When SnCa6O8 (space group Fm-3m) (on the lattice of Cd6SnO8) is calculated with LC-ωPBE, the theoretical band gap is 10.5 eV. When Ga4N2PSb (space group Cm) is calculated with PBEsol, the theoretical band gap is 0.0 eV. When CV2 (space group P-3m1) (+1.8% shear strain between [0001] and [1-100]) is calculated with MS0, the theoretical band gap is 0.0 eV. As measured, unstrained VC0.5 (alloy, orthorhombic, Pbcn) has a band gap of 0 eV (a metal, no gap). When Nb2CN (space group P63/mmc) is calculated with rSCAN, the theoretical band gap is 0.0 eV. When Y2SrF8 (space group C2/m) (-1.5% uniaxial strain along [001]) is calculated with PBEsol, the theoretical band gap is 7.1 eV. When GeSi4C5 (space group I-4m2) (on the lattice of SnSi4C5) is calculated with HSE06, the theoretical band gap is 2.2 eV. We ran HSE06 on GaZrSc2N (space group P4/mmm) and found that its theoretical band gap is 0.0 eV. When Ir (space group Cmcm) is calculated with HSE06, the theoretical band gap is 0.0 eV. In the lab, Ir (Fm-3m) shows a band gap of 0 eV (a metal, no gap). When 1T-HfS2 (space group P-3m1) (at 4.5 GPa) is calculated with LMBJ, the theoretical band gap is 1.3 eV. Experiment gives HfS2 (P-3m1) a band gap of 1.96 eV (n-type). When AlCd2AgTe4 (space group I-42m) (+3% biaxial strain in the (001) plane) is calculated with DD-RSH-CAM, the theoretical band gap is 1.8 eV. When WIrO4 (space group I41md) is calculated with HSE06 (remark: doubtful), the theoretical band gap is 1.0 eV. When AlInP2 (space group I-42d) (-1.5% biaxial strain in the (001) plane) is calculated with HSE06, the theoretical band gap is 2.4 eV. In the lab, In0.5Al0.5P (zincblende random alloy, F-43m) shows a smallest direct gap of 2.6 eV (film, low-temperature optical absorption). When MoTaAs2 (space group Imm2) (-1% biaxial strain in the (100) plane) is calculated with r2SCAN, the theoretical band gap is 0.0 eV. When Sc2MnCo2Sn (space group P-3m1) is calculated with r²SCAN+rVV10, the theoretical band gap is 0.0 eV. When Zn2Cd2S3Se (space group Pm) (on the lattice of Mg2Zn2S3Se) is calculated with HSE06, the theoretical band gap is 2.6 eV. When AlRu3Ti2 (space group P4/mmm) (+3.6% biaxial strain in the (001) plane) is calculated with PBEsol, the theoretical band gap is 0.0 eV.